PBEsol predicts that YZn3As3 (P63/mmc) has a lowest q = 0 optical phonon frequency ν_opt (minus sign if imaginary) of -35.94 cm⁻¹.

rev-vdW-DF2 gives Re2S2SeTe (P3m1) a lowest q = 0 optical phonon frequency ν_opt (minus sign if imaginary) of 13.94 cm⁻¹.

LDA gives galena (lead sulfide) (Fm-3m) ((111) biaxial strain, ε = +1%) a lowest q = 0 optical phonon frequency ν_opt (minus sign if imaginary) of 70.50 cm⁻¹.

SevenNet-0+D3(BJ) (machine-learned potential) predicts that Ga6N5As (P31m) has a lowest q = 0 optical phonon frequency ν_opt (minus sign if imaginary) of 93.50 cm⁻¹.

PET-OMAD-S (machine-learned potential) gives HgScAu2Si2 (P-6m2) ((0001) biaxial strain, ε = +4.5%) a lowest q = 0 optical phonon frequency ν_opt (minus sign if imaginary) of 52.57 cm⁻¹.

PBEsol predicts that ZrWV2 (Fm-3m) has a lowest q = 0 optical phonon frequency ν_opt (minus sign if imaginary) of 163.0 cm⁻¹, an electron-phonon interaction constant lambda of 1.427 and an electronic mean free path at T = 300 K of 1.530 nm.

PBEsol predicts that Cs2SrOsO6 (Fm-3m) has a lowest q = 0 optical phonon frequency ν_opt (minus sign if imaginary) of 82.06 cm⁻¹.

r2SCAN predicts that Al5AsSb4 (R3m) (+2% uniaxial strain along [1-100]) has a lowest q = 0 optical phonon frequency ν_opt (minus sign if imaginary) of 40.54 cm⁻¹.

r2SCAN+D3(BJ) gives gamma-germanium nitride a lowest q = 0 optical phonon frequency ν_opt (minus sign if imaginary) of 156.8 cm⁻¹, an ε_∞ (isotropic average) of 6.246, an orientationally averaged refractive index in the long-wavelength limit of 2.499 and a linear birefringence (e-ray index minus o-ray index) of 0.000. As measured, Ge3N4 (Fd-3m) has a refractive index of 2.4 (Brillouin scattering combined with laser ultrasonics).

PBEsol predicts that TiMoGeC3 (P3m1) (+1.6% biaxial strain in (0001), no Poisson relaxation) has a lowest q = 0 optical phonon frequency ν_opt (minus sign if imaginary) of 61.45 cm⁻¹.

rVV10 gives nickel(II) sulfide (R-3m) a lowest q = 0 optical phonon frequency ν_opt (minus sign if imaginary) of 136.8 cm⁻¹.

HSE03 predicts that AgNiZn2 (P4/mmm) has a lowest q = 0 optical phonon frequency ν_opt (minus sign if imaginary) of 111.2 cm⁻¹.

PBEsol gives ZnAl2SnN4 (I-42m) a lowest q = 0 optical phonon frequency ν_opt (minus sign if imaginary) of 166.7 cm⁻¹, an ε_∞ (isotropic average) of 5.906, an orientationally averaged refractive index in the long-wavelength limit of 2.430 and a linear birefringence (e-ray index minus o-ray index) of -0.004.

HSE06 predicts that L21 MnRh2Sb has a lowest q = 0 optical phonon frequency ν_opt (minus sign if imaginary) of 170.8 cm⁻¹.

PET-OMat-S (machine-learned potential) gives MgAgAl4 (C2/m) a lowest q = 0 optical phonon frequency ν_opt (minus sign if imaginary) of 75.12 cm⁻¹.

HSE06 gives ZrNb2Al2 (P4/mbm) a lowest q = 0 optical phonon frequency ν_opt (minus sign if imaginary) of 118.6 cm⁻¹.

MACE-MPA-0 (machine-learned potential) predicts that Hf2NiGa (P4/mmm) has a lowest q = 0 optical phonon frequency ν_opt (minus sign if imaginary) of 71.63 cm⁻¹.

r2SCAN+D3(BJ) predicts that Ag2RaSiS4 (I-42m) has a lowest q = 0 optical phonon frequency ν_opt (minus sign if imaginary) of 19.01 cm⁻¹, an ε_∞ (isotropic average) of 5.626, an orientationally averaged refractive index in the long-wavelength limit of 2.372 and a linear birefringence (e-ray index minus o-ray index) of -0.175.

r2SCAN gives Na2AgAuSe2 (P-6m2) a lowest q = 0 optical phonon frequency ν_opt (minus sign if imaginary) of 32.92 cm⁻¹.

MACE-MPA-0+D3(BJ) (machine-learned potential) predicts that ordered Mg0.5Cd0.25Zn0.25O (Cm) has a lowest q = 0 optical phonon frequency ν_opt (minus sign if imaginary) of 67.34 cm⁻¹.

PBEsol predicts that Cu3Sn (P63/mmc) (+3% biaxial strain in (11-20), no Poisson relaxation) has a lowest q = 0 optical phonon frequency ν_opt (minus sign if imaginary) of 80.75 cm⁻¹.

r2SCAN predicts that Ag3H2F (I4/mmm) has a lowest q = 0 optical phonon frequency ν_opt (minus sign if imaginary) of -279.3 cm⁻¹.

PET-OMAD-S+D3(BJ) (machine-learned potential) predicts that HgHCl (P1) has a lowest q = 0 optical phonon frequency ν_opt (minus sign if imaginary) of 16.76 cm⁻¹.

SevenNet-l3i5 (machine-learned potential) gives Lu2B (R-3m) (in the Gd2B lattice) a lowest q = 0 optical phonon frequency ν_opt (minus sign if imaginary) of 72.67 cm⁻¹.

rVV10 gives WSSe (C2/m) a lowest q = 0 optical phonon frequency ν_opt (minus sign if imaginary) of -187.9 cm⁻¹.

r2SCAN predicts that CsNCO (R3m) has a lowest q = 0 optical phonon frequency ν_opt (minus sign if imaginary) of 98.27 cm⁻¹.

r2SCAN+D4 gives LiLa2CuO2S2 (P-4m2) a lowest q = 0 optical phonon frequency ν_opt (minus sign if imaginary) of 73.06 cm⁻¹, an ε_∞ (isotropic average) of 5.789, an orientationally averaged refractive index in the long-wavelength limit of 2.406 and a linear birefringence (e-ray index minus o-ray index) of -0.114.

PBEsol predicts that Ca2RhCuN (P4/mmm) has a lowest q = 0 optical phonon frequency ν_opt (minus sign if imaginary) of 33.77 cm⁻¹.

r2SCAN+D3(BJ)-ATM predicts that silicon disulfide (P3221) (under 4.5 GPa) has a lowest q = 0 optical phonon frequency ν_opt (minus sign if imaginary) of 84.29 cm⁻¹, an ε_∞ (isotropic average) of 5.978, an orientationally averaged refractive index in the long-wavelength limit of 2.445 and a linear birefringence (e-ray index minus o-ray index) of 0.135.

MACE-MPA-0 (machine-learned potential) predicts that Rh2PdAl (P4/mmm) (on the lattice of Rh2CuAl) has a lowest q = 0 optical phonon frequency ν_opt (minus sign if imaginary) of -36.93 cm⁻¹.

r2SCAN gives BaCaPCl (R3m) a lowest q = 0 optical phonon frequency ν_opt (minus sign if imaginary) of 88.67 cm⁻¹, an average κ_L at 300 K of 1.323 W/(m K), a phonon thermal conductivity κ_ph in the plane normal to c at 300 K of 1.585 W/(m K), a κ_L,c(300 K) of 0.799 W/(m K) and an average lattice thermal conductivity of the isotopically pure crystal at 300 K of 1.328 W/(m K).

PET-MAD-S 1.6+D3(BJ) (machine-learned potential) predicts that InAsS4 (I-4) has a lowest q = 0 optical phonon frequency ν_opt (minus sign if imaginary) of 80.89 cm⁻¹, an average κ_L at 300 K of 2.902 W/(m K), a phonon thermal conductivity κ_ph in the plane normal to c at 300 K of 2.553 W/(m K), a κ_L,c(300 K) of 3.600 W/(m K) and an average lattice thermal conductivity of the isotopically pure crystal at 300 K of 2.918 W/(m K).